- LaOSe (Cmce): r2SCAN+rVV10 volume 20.7 Å³/atom
- chromium(II) bromide (CrBr2) (C2/m): r2SCAN+U+rVV10 volume 26.7 Å³/atom
- TlAg3S2 (C2/m): PBE volume 24.3 Å³/atom [expt.: TlAg3S2 (Pbcn): volume 21.01 Å³/atom (diffraction)]
- LiMnGaF7 (C2): r2SCAN+U volume 11.0 Å³/atom
- LiYSiO4 (Pnma): r2SCAN volume 12.0 Å³/atom
- NbRuSn (F-43m): r2SCAN volume 19.8 Å³/atom
- ZrMn6Sn6 (P6/mmm): r2SCAN+rVV10 volume 18.5 Å³/atom
- AgPbF6 (P-1): r2SCAN+rVV10 volume 14.6 Å³/atom
- LaAgPb (P63mc): PBE volume 28.0 Å³/atom
- LaNi5Si3 (Cmcm): r2SCAN volume 13.9 Å³/atom
- Eu2I3Br (P21/m): r2SCAN+rVV10 volume 34.4 Å³/atom
- HfZrNi4Si4 (P4/mmm): r2SCAN volume 13.5 Å³/atom